W2MoVO8 (Cmm2) by HSE -> calculated E_gap 0.00 eV
Au2InZn2 (No. 139), (100) surface plane, 9.2 Å slab by HSE -> calculated E_gap 0.00 eV
La2AgCu3Al4 (P-4m2) by r²SCAN -> unit-cell parameter a 4.305 Å, lattice constant c 10.43 Å
O4Sn2Ti (No. 135) by BLYP (remark: doubtful: it includes the strain energy of another functional's geometry) -> E_form -2.12 eV per atom
CuInTe2 (No. 122) by r²SCAN -> unit-cell parameter a 6.233 Å, lattice constant c 12.49 Å [lab value: a = 6.179, c = 12.36 Å]
Co4Cu3 (R-3m), (11-20) surface, 4.9 Å film by GGA-PBEsol -> E_vac − E_F 4.50 eV
AlMoNi2 (No. 123), (110) surface plane, 7.6 Å slab by WC -> E_vac − E_F 4.32 eV
AgAuSe4SnSr (No. 5) by HSE -> unit-cell parameter a 10.40 Å, lattice parameter b 7.969 Å, lattice constant c 7.024 Å, mass density 5.984 g/cm3, avg. NN distance r_NN 2.580 Å, mean Sr–neighbor distance (8 nearest neighbors) 3.452 Å
AgCu2Pd3 (No. 164), (10-10) surface plane, 4.7 Å slab by DFT-LDA (remark: doubtful: it includes the strain energy of another functional's geometry) -> specific surface energy 2.16 J/m^2
CaGeN4SiZn (No. 82) by PBE0 -> mean atomic volume 11.9 Å3/atom
CuPN2 (I-42d) by HSE -> calculated largest spacing between adjacent energy levels near the Fermi level 3.316 eV, calculated electronic gap between occupied and empty levels 3.316 eV
Ba2O6SrU (No. 148), neutral missing Ba atom, 30-atom supercell by EV93 -> net spin magnetic moment per cell 1.999 μ_B, largest single-site spin moment (m_max) 0.161 μ_B
AuIn3Mg12 (No. 123), neutral missing In atom (site 2 of 2), 32-site supercell, all Δμ = 0 relative to the elemental phases by GGA-PBEsol (remark: doubtful) -> formation energy E_f 1.27 eV
CuAgSiSSe2 (P21) by r²SCAN -> hole effective mass (harmonic mean over directions) 0.888 mₑ, energy relative to the composition-weighted average of Cu2SiSSe2 and Ag2SiSSe2 in their Cmc21 forms 3.924 meV atom⁻¹
Hf3S8Sr2 (No. 12), Br at the S position (site 1 of 3), substituted fraction x = 1/16 by HSE -> ΔE_sub 1.19 eV
Ru2TaTi3 (No. 123), Zr at the Ta position, substituted fraction x = 1/4 by r²SCAN -> electronic DOS in a window of about ±0.4 eV centered on the Fermi energy 0.619 states/eV per atom
CoCuMgO4 (No. 74), neutral missing Co atom, 28-atom supercell by HISS -> calculated largest spacing between adjacent energy levels near the Fermi level 0.667 eV, calculated electronic gap between occupied and empty levels 0.667 eV, net spin magnetic moment per cell 11 μ_B, largest single-site spin moment (m_max) 1.143 μ_B
ordered Hf2.5Ti1.5Ru (No. 1) by r²SCAN -> mass density 11.11 g/cm3, avg. NN distance r_NN 2.714 Å, unit-cell parameter a 5.567 Å, lattice parameter b 5.643 Å, lattice constant c 6.408 Å, mean Ti–neighbor distance (14 nearest neighbors) 3.097 Å
Hf4N4Nb (No. 87), neutral Nb-on-Hf antisite, 36-atom supercell by r²SCAN -> electronic DOS in a window of about ±0.4 eV centered on the Fermi energy 0.303 states/eV per atom
In2NTi6, (111)-cut slab, ~10 Å thick, indexed on the ordered crystal's axes by GGA-PBEsol -> calculated E_gap 0.00 eV
GeNiRhSi3 (No. 6) by GGA-PBEsol -> E_form -0.43 eV per atom
S8TaVW2 (No. 156), neutral missing W atom (site 2 of 2), 36-site supercell, all Δμ = 0 relative to the elemental phases by GGA-PBEsol (remark: doubtful: it includes the strain energy of another functional's geometry) -> formation energy E_f 5.85 eV
C6Mo3Si2Ti (No. 156), B at the C position (site 5 of 6), substituted fraction x = 1/24 by r²SCAN -> unit-cell parameter a 3.167 Å, lattice constant c 16.62 Å, ⟨d⟩ from the doped site to its 4 NNs 2.093 Å, change in cell volume per atom 0.352 %
GaNiO6Si2 (No. 146) by vdW-DF2 -> net magnetic moment μ 0.12 μB/atom